Calculated properties

| crystal | symmetry | system | method | remark | ω_max(Γ) [cm⁻¹] | experiment |
|---|---|---|---|---|---|---|
| InSb | P4/nmm | - | r2SCAN+D3(BJ) | without LO-TO splitting | 161 | InSb (zincblende, F-43m): highest zone-centre phonon = 179.6 cm⁻¹ (300 K, polarized micro-Raman) |
| Al4NSb3 | No. 121 | +4.5% uniaxial strain along [110], other dimensions held | r2SCAN | without LO-TO splitting | 529 | - |
| CdHgZnTe3 | Cm | - | PBEsol | without LO-TO splitting | 176 | - |
| V5Pd | Cmmm | -1.5% uniaxial strain along [001] | r2SCAN | without LO-TO splitting | 295 | - |
| Ga2Ge2Lu | No. 139 | - | PBEsol | without LO-TO splitting | 238 | - |
| CTaZr | No. 156 | - | r2SCAN | without LO-TO splitting | 588 | - |
| CoLaNiP2 | No. 119 | - | HSE12 | doubtful: it relaxed to a cell whose proportions differ from the given one's by over 8%; without LO-TO splitting | 312 | - |
| 3R-molybdenum disulphide | - | +1.5% uniaxial strain along [11-20] | rev-vdW-DF2 | without LO-TO splitting | 454 | unstrained MoS2 (P63/mmc): highest zone-centre phonon = 470 cm⁻¹ (300 K, infrared reflectivity) |
| Zr2V2CN3 | Pm | - | PBEsol | without LO-TO splitting | 700 | - |
| In2GaN2As | P3m1 | +3% shear strain between [1-100] and [11-20] | PBEsol | without LO-TO splitting | 582 | - |
| AlBaMgSn2 | No. 119 | +2.25% shear strain between [001] and [100] | PET-MAD-S 1.6 (machine-learned potential) | without LO-TO splitting | 240 | - |
| CdPbSTe | Pmm2 | - | HSE06 | without LO-TO splitting | 251 | - |